DFT results

When unstrained SrCl2 (Fm-3m) is measured, the band gap is 7.5 eV (Cl K and L2).
Q: What does evGW0@r2SCAN give for fluorite-type strontium dichloride (biaxial ε_∥ = +1.2%, (111) plane)?
A: The theoretical lowest direct bandgap is 8.362 eV.

Q: What does hybrid DFT (HSE06) give for RbNa₂P [Pmmn]?
A: The theoretical lowest direct bandgap is 0.819 eV.

Q: What does HISS give for Li2MgSnS4 [P2/m]?
A: The theoretical lowest direct bandgap is 2.328 eV and the hole effective mass (harmonic mean over directions) is 0.719 m_0.

Q: What does DFT (LDA) give for AuNO3 [R-3c]?
A: The theoretical lowest direct bandgap is 0.512 eV.

Q: What does hybrid DFT (HSE06) give for Li₂Ta₂SeS₃ [P3m1] (-0.75% [11̄00] uniaxial strain)?
A: The theoretical lowest direct bandgap is 1.789 eV.

Q: What does hybrid DFT (HSE06) give for CaCd₂Sb₂ [P3̄m1] (at 6 gigapascals)?
A: The theoretical lowest direct bandgap is 1.101 eV.

Q: What does hybrid DFT (HSE06) give for AgCu₂SbTe₄ [I4̄2m] (biaxial ε_∥ = -0.75%, (110) plane) (remark: doubtful)?
A: The theoretical lowest direct bandgap is 0.355 eV.

Q: What does ωB97X give for ZrPd₂O₆ [P3̄1m] (+0.5% [11̄00] uniaxial strain)?
A: The theoretical lowest direct bandgap is 7.758 eV.

Q: What does DD-r2SCANH give for Ca2SnI6 [C2/m]?
A: The theoretical lowest direct bandgap is 3.978 eV.

Q: What does hybrid DFT (HSE06) give for InGa2Al3As6 [P3m1] (+3% biaxial strain in the (0001) plane)?
A: The theoretical lowest direct bandgap is 1.012 eV, the strain energy is 20.44 meV per atom and the half-trace of the in-plane stress tensor (compression negative) is 4.361 GPa.

As measured, ZnSe (F-43m) has a band gap of 2.67 eV (300 K, direct).
Task: estimate the DFT (r2SCAN) result for zinc-blende ZnSe [F-43m].
Answer: theoretical lowest direct bandgap 1.874 eV

Q: What does SCAN give for magnesium aluminum oxide spinel [Fd3̄m]?
A: The theoretical lowest direct bandgap is 6.149 eV.